DFT results

## Al₄CoIrNi₂ (space group Pmmm)
PBEsol results
remark: without LO-TO splitting
top optical phonon: 438 cm⁻¹

## Co₂PtTi (space group P4/mmm), -1.5% isotropic strain within the (001) plane
EAM (force field) results
remark: doubtful: it relaxed to a cell whose proportions differ from the given one's by over 8%; without LO-TO splitting
top optical phonon: 305 cm⁻¹

## Al₃As₃GaSb (space group Pmm2)
r²SCAN results
remark: without LO-TO splitting
top optical phonon: 378 cm⁻¹

## In₄N₅Sc (space group I4̄m2)
PET-MAD-S 1.6 (machine-learned potential) results
remark: without LO-TO splitting
top optical phonon: 620 cm⁻¹

## As₂LaPt₂Sr (space group P3̄m1)
PBEsol results
remark: without LO-TO splitting
top optical phonon: 216 cm⁻¹

## PdTl2F6 (space group Fm-3m)
r²SCAN results
remark: without LO-TO splitting
top optical phonon: 589 cm⁻¹

## AlBN₂ (space group Pm), +2.4% isotropic strain within the (100) plane
r2SCAN+rVV10 results
remark: without LO-TO splitting
top optical phonon: 1430 cm⁻¹

## B₄Ga₂N₃P₃ (space group C222)
r²SCAN results
remark: without LO-TO splitting
top optical phonon: 879 cm⁻¹

## Cu₂S₄SiSn (space group I4̄2m)
SevenNet-l3i5 (machine-learned potential) results
remark: without LO-TO splitting
top optical phonon: 463 cm⁻¹

## C40 vanadium disilicide (space group P6₂22)
HSE12s results
remark: without LO-TO splitting
top optical phonon: 459 cm⁻¹

## GeSi₃ (space group P3̄m1)
HSE06 results
remark: without LO-TO splitting
top optical phonon: 508 cm⁻¹
measured: Si0.75Ge0.25 (diamond-type random alloy, Fd-3m): highest zone-centre phonon = 502 cm⁻¹ (film, 300 K, Raman scattering)

## FePdPt2 (space group P4/mmm), -1.5% uniaxial strain along [110]
PBEsol results
remark: without LO-TO splitting
top optical phonon: 221 cm⁻¹

## GaPd₂Sr (space group R3̄m)
MACE-MPA-0 (machine-learned potential) results
remark: without LO-TO splitting
top optical phonon: 179 cm⁻¹

## MgN₄Sc₂Zr (space group I4̄2m)
PBEsol results
remark: without LO-TO splitting
top optical phonon: 686 cm⁻¹

## AsCdInS (space group R3m)
PBEsol results
remark: without LO-TO splitting
top optical phonon: 270 cm⁻¹

## Mo₃S₆Te₂Zr (space group P3m1)
r2SCAN+D3(BJ) results
remark: without LO-TO splitting
top optical phonon: 435 cm⁻¹

## NbIr2 (space group I4/mmm)
PBEsol results
remark: without LO-TO splitting
top optical phonon: 187 cm⁻¹

## YRhAu2 (space group P4/mmm)
HSE06 results
remark: without LO-TO splitting
top optical phonon: 187 cm⁻¹

## AgPdSc₂ (space group Fm3̄m)
PBEsol results
remark: without LO-TO splitting
top optical phonon: 229 cm⁻¹

## FrLi3S2 (space group P-3m1), -1% biaxial strain in the (10-10) plane
r²SCAN results
remark: without LO-TO splitting
top optical phonon: 668 cm⁻¹

## Ba₂Ca₂OP₂ (space group I4/mmm)
PET-OMAD-S (machine-learned potential) results
remark: without LO-TO splitting
top optical phonon: 359 cm⁻¹

## NiRuSr (space group Imma)
SevenNet-0 (machine-learned potential) results
remark: without LO-TO splitting
top optical phonon: 196 cm⁻¹

## NiSiZn (space group Pmmm)
SevenNet-0 (machine-learned potential) results
remark: without LO-TO splitting
top optical phonon: 398 cm⁻¹

## Cu₂GeO₄ (space group Fddd), biaxially strained by +2% in the (110) plane, cell otherwise fixed
CHGNet 0.3.0 (machine-learned potential) results
remark: without LO-TO splitting
top optical phonon: 636 cm⁻¹